Simulation summary

Ge1 Hf3 O8 (I$\bar{4}$2m) by r2SCAN+D3(BJ) → frequency of the highest optical mode at Γ in the computed cell 776.3 cm-1
CsKGeCl6 (F-43m) by r2SCAN+D3(BJ)-ATM → frequency of the highest optical mode at Γ in the computed cell 307.9 cm-1, mixing energy relative to K$_{2}$GeCl$_{6}$ and Cs$_{2}$GeCl$_{6}$ in the I4/m structure 9.198 meV per atom
Al1 As2 In3 P2 (Cmm2) by DFT (PBEsol) → frequency of the highest optical mode at Γ in the computed cell 385.0 cm-1
H8 Pd1 Pt1 Sr2 (C2/m) by r2SCAN meta-GGA → frequency of the highest optical mode at Γ in the computed cell 2145 cm-1
IrRh2Si2 (C2/m) by MACE-MPA-0 (machine-learned potential) → frequency of the highest optical mode at Γ in the computed cell 410.8 cm-1, mixing energy relative to Ir$_{3}$Si$_{2}$ and Rh$_{3}$Si$_{2}$ in the P$\bar{3}$m1 structure 3.857 meV per atom
Ga2 In1 N5 Sc2 (Immm) by r2SCAN meta-GGA → frequency of the highest optical mode at Γ in the computed cell 678.0 cm-1
F6 Nb1 V1 (I4/mmm), biaxial ε$_{∥}$ = +1.5%, (001) plane by r2SCAN meta-GGA → frequency of the highest optical mode at Γ in the computed cell 573.5 cm-1, largest atomic spin magnetic moment 2.280 Bohr magnetons, E$_{strain}$ 5.597 meV per atom, mean in-plane normal stress in the tension-positive convention 3.522 GPa
Al2 Co3 Ru1 (P4mm) by PET-OMat-S (machine-learned potential) → frequency of the highest optical mode at Γ in the computed cell 360.5 cm-1
Ga4As3P (Amm2) by PET-OMat-S+D3(BJ) (machine-learned potential) → frequency of the highest optical mode at Γ in the computed cell 355.6 cm-1, mixing energy relative to GaAs and GaP in the P42/mnm structure 5.833 meV per atom
Fe2 In1 Ti3 (P4/mmm) by MACE-MPA-0 (machine-learned potential) → frequency of the highest optical mode at Γ in the computed cell 315.3 cm-1
Sr3Ga2As4 (C2/c) by HSE06 hybrid DFT → frequency of the highest optical mode at Γ in the computed cell 241.3 cm-1
tetragonal LaOF by DFT (PBEsol) → frequency of the highest optical mode at Γ in the computed cell 533.2 cm-1
MgCdZn2Se4 (I-42m) by DFT (PBEsol) → frequency of the highest optical mode at Γ in the computed cell 300.6 cm-1, direction-averaged hole mass m$_{h}$ (harmonic mean) 0.246 m_e
Br1 Cd1 Cl5 Fr2 Mn1 (Cm) by r2SCAN meta-GGA → frequency of the highest optical mode at Γ in the computed cell 251.7 cm-1, largest atomic spin magnetic moment 4.565 Bohr magnetons, mixing energy relative to Fr$_{2}$Mn$_{2}$BrCl$_{5}$ and Fr$_{2}$Cd$_{2}$BrCl$_{5}$ in the Amm2 structure 1.129 meV per atom
Mn1 S1 (I$\bar{4}$m2) by r2SCAN meta-GGA → frequency of the highest optical mode at Γ in the computed cell 297.1 cm-1, largest atomic spin magnetic moment 4.267 Bohr magnetons [experiment: Mn1 S1 (Fm-3m): ordered moment 4.54 μB (powder, for Mn, 4.2 K, neutron diffraction)]
Ga2 Li2 S3 Se1 (C2) by HSE06 hybrid DFT → frequency of the highest optical mode at Γ in the computed cell 371.2 cm-1, mixing energy relative to LiGaS$_{2}$ and LiGaSe$_{2}$ in the I$\bar{4}$2d structure 3.735 meV per atom